## ZnMgO2 (P3m1), uniaxial strain ε = +4.5% along [0001]
vdW-DF-cx results
volume: 12.3 Å³ per atom

## La4AsPBr4 (C2/m)
r²SCAN+D3(BJ) results
volume: 32.0 Å³ per atom

## MgLi2GeSe4 (I-4)
DFT-PBEsol results
volume: 24.1 Å³ per atom

## InAl2N3 (Imm2), +1% biaxial strain in the (010) plane
DFT-r2SCAN results
volume: 12.1 Å³ per atom

## CrTi4 (I4/m), biaxial ε_∥ = +1.5%, (001) plane
DFT-r2SCAN results
volume: 16.3 Å³ per atom

## Zn2Pt3CdMg2 (Immm)
SevenNet-0 (machine-learned potential) results
volume: 16.0 Å³ per atom

## SrMg2AsBi (P3m1)
PET-MAD-S 1.6 (machine-learned potential) results
volume: 28.5 Å³ per atom

## Pt4Ir (I4/m)
DFT-PBEsol results
volume: 14.8 Å³ per atom

## Y2Ir2Cu (Immm)
DFT-HSE06 results
volume: 19.5 Å³ per atom

## D022-GaMn3 (I4/mmm)
DFT-PBEsol results
volume: 11.9 Å³ per atom

## Pd2PtSc (P4/mmm), under an applied pressure of 15 GPa
rev-vdW-DF2 results
volume: 14.7 Å³ per atom

## Sr3SeO6 (R-3)
DFT-r2SCAN results
volume: 13.8 Å³ per atom

## orthorhombic nickel germanide, biaxial ε_∥ = -0.8%, (010) plane
r²SCAN+SOC results
volume: 13.2 Å³ per atom
measured: unstrained NiGe (Pnma): volume 13.40 Å³/atom (diffraction)

## anti-ThCr2Si2-type BiLa2O2
DFT-PBEsol results
volume: 22.9 Å³ per atom

## Ag3Rb2FrP2 (R-3m)
MS0 results
volume: 30.1 Å³ per atom

## Ga2In4NPSb4 (Pmm2)
DFT-PBEsol results
volume: 26.9 Å³ per atom